First-principles data

PdPtZn2 in P4/mmm; DFT (PBE); volume 14.5 Å³/atom
In2B4NSb5 in P3m1; PET-OMAD-S (machine-learned potential); lowest optical phonon at the zone centre (negative if imaginary) -265.6 cm⁻¹
Ca1 F6 Na2 Zn1 in #123; DFT-LDA (remark: doubtful: it includes the strain energy of another functional's geometry); formation energy -2.98 eV/atom
Al1 P1 S4 in #112; PET-MAD-S 1.6+D3(BJ) (machine-learned potential); volume 24.2 Å³/atom; vs measured: Al1 P1 S4 (P222): volume 23.99 Å³/atom (diffraction)
calcite CaCO₃; DFT (PBEsol); hole mass (harmonic mean over directions) 2.457 m_e
O4 Pb3 Sn1 in #107; rev-vdW-DF2; calculated band gap 0.93 eV
In6 Se1 in #166; MACE-MPA-0 (machine-learned potential); formation energy 0.04 eV/atom
O6 Pb2 Sn1 Ti1 in #123; DFT (PBEsol); hole mass (harmonic mean over directions) 0.463 m_e
Mn1 Ru3 Sn6 in #116; DFT (PBE); lattice constant a 6.268 Å; lattice constant c 9.948 Å
Al3 As3 In2 N8 in #6; DFT (PBE); density 5.021 g/cm³; mean distance to the nearest neighbour 1.946 Å; lattice constant a 6.392 Å; lattice constant b 3.164 Å; lattice constant c 10.59 Å; β of the conventional cell 90.40 °
2H-SiC in P63mc, started as wurtzite; DFT (PBE); formation energy -0.27 eV/atom; vs measured: SiC (phase not stated): formation enthalpy -65.3 kJ/mol, or -0.338 eV/atom (298 K, marked uncertain)
Ba2 Ge1 in #62; DFT (PBE); longest distance from Ba to its first shell of neighbours 3.649 Å
KCuCrN2 in P-4m2; PET-OMat-S (machine-learned potential); elastic constant C11 124.5 GPa; elastic constant C12 47.48 GPa; elastic constant C13 24.51 GPa; elastic constant C33 112.7 GPa; elastic constant C44 -7.08 GPa
ordered Hf₀.₅Zr₀.₅S₂ in #164, P = 2 GPa; r2SCAN meta-GGA; calculated band gap 0.70 eV
As1 B1 in #194, biaxially strained by +1% in the (0001) plane; DFT-LDA; volume 17.8 Å³/atom; vs measured: unstrained As1 B1 (F-43m): volume 13.63 Å³/atom (diffraction)
Ga1 O3 Rb3 in #12; DFT (PBEsol); volume 19.8 Å³/atom
Se2 Te2 Ti1 Zr1, 2D form, +1.5% equibiaxial in-plane strain; r2SCAN meta-GGA (remark: without LO-TO splitting); highest zone-center phonon frequency 269 cm-1
O8 Si3 Ti1 in #12; DFT (PBE); hole mass (harmonic mean over directions) 1.520 m_e
ordered Zr₀.₂₅Hf₀.₇₅O₂ in #12; DFT (PBE); formation energy -3.52 eV/atom
CaCu5-type YCo₅; DFT (PBEsol); density of states within about 0.2 eV of the Fermi level 1.581 states/eV per atom; spin polarisation near the Fermi level -75.93 %; largest spin moment on one atom 1.455 μB; vs measured: ordered moment 1.72 μB (CaCu5 type, for Co, 3g site, neutron diffraction)
Ga1 Mg1 O4 Sc1 in #160, biaxially strained by +4.5% in the (101̄0) plane; r2SCAN+rVV10; hole mass (harmonic mean over directions) 1.367 m_e
Cu1 Ni2 S4 in #227; DFT (PBE); density of states within about 0.4 eV of the Fermi level 0.598 states/eV per atom
B1 Ga4 In1 N6 in #156; MACE-MPA-0 (machine-learned potential) (remark: without LO-TO splitting); highest zone-center phonon frequency 1010 cm-1
ordered Sn₀.₂₅Ge₀.₇₅S in #12, biaxially strained by -1% in the (001) plane; r2SCAN meta-GGA; lattice constant a 12.74 Å; lattice constant b 3.845 Å; lattice constant c 6.934 Å; density 4.625 g/cm³; mean distance to the nearest neighbour 2.589 Å; shortest distance from Ge to its first shell of neighbours 2.492 Å